Computed values

Formula; Space group; System; Theory; Volume [Å³ per atom]; experiment
zinc blende cadmium(II) sulfide; -; -; r²SCAN+rVV10; 25.1; volume 24.81 Å³/atom (diffraction)
hcp gold; -; -0.5% isotropic strain within the (11-20) plane; EAM (force field); 16.8; unstrained Au (P63/mmc): volume 17.77 Å³/atom (diffraction)
cubic Zn3MgS4; Pm-3m, no. 221; -; DFT (PBEsol); 16.2; -
ZnGeN2; R3m; +1% uniaxial strain along [0001]; PET-OMAD-S+D3(BJ) (machine-learned potential); 11.3; unstrained ZnGeN2 (Pna21): volume 11.40 Å³/atom (diffraction)
orthorhombic GeBi2SeTe3; Imm2, no. 44; -; DFT (PBE); 34.7; -
monoclinic SnGaScMgN4; Pm, no. 6; +1.2% isotropic strain within the (100) plane; DFT (PBEsol); 13.5; -
tetragonal Ti2CaSrO6; I-42m, no. 121; -3.6% isotropic strain within the (001) plane; r²SCAN+D3(BJ)-ATM; 11.0; -
rock salt sodium bromide; -; -; rev-vdW-DF2; 26.5; volume 26.65 Å³/atom (305 K, diffraction)
monoclinic TaSiC2; Pm, no. 6; -2.25% [001] uniaxial strain; DFT (PBE); 12.3; -
tetragonal MoWO6; I4/mmm, no. 139; -; SevenNet-l3i5 (machine-learned potential); 14.3; -
cubic Fe4HfY; F-43m, no. 216; -; PET-OMat-S (machine-learned potential); 14.8; -
monoclinic Al3PAsSb; Cm, no. 8; -; PBE+D3(BJ); 24.1; -